DFT results

Cd4MgSSe4 in Imm2 | r2SCAN meta-GGA | calculated band-gap energy: 1.39 eV
silicon carbide in P-6m2, under 4 GPa pressure | r2SCAN+rVV10 | calculated band-gap energy: 1.61 eV [lab value: SiC (6-layer polytype, P63mc) at ambient pressure: band gap = 3.02 eV (an indirect gap, less the exciton's binding energy, at 4.2 K, by photoluminescence)]
AlInN6Sc4 in C2/m | DSH | calculated band-gap energy: 2.39 eV
lead metavanadate in C2/m | HSE06 hybrid DFT | calculated band-gap energy: 3.44 eV [lab value: PbV2O6 (Pnma): band gap = 2.6 eV]
LaSiZn in P-6m2, (0001) plane strained biaxially by +1% | r2SCAN-L | calculated band-gap energy: 0.00 eV
CoRuW6 in Pm-3 | r2SCAN+rVV10 | calculated band-gap energy: 0.00 eV
InLu2O6Sn3 in C2/m | HSEsol+SOC | calculated band-gap energy: 0.00 eV
tetradymite-type Bi2Se2Te, under 1.5 GPa pressure | HSE06+D3(BJ) | calculated band-gap energy: 0.99 eV [lab value: Bi2Se2Te (alloy, R-3m) at ambient pressure: band gap = 0.25 eV (ARPES at 10-80 K)]
CaMgO2 in R3m, under 4 GPa pressure | r2SCAN meta-GGA | calculated band-gap energy: 3.78 eV
CdGa4P4Se in R3m | M08-HX | calculated band-gap energy: 4.23 eV
AlInN5Sc3 in Imm2 | TASK | calculated band-gap energy: 1.94 eV
As2HfIr2Zr in P-4m2 | r2SCAN+D3(BJ) | calculated band-gap energy: 0.34 eV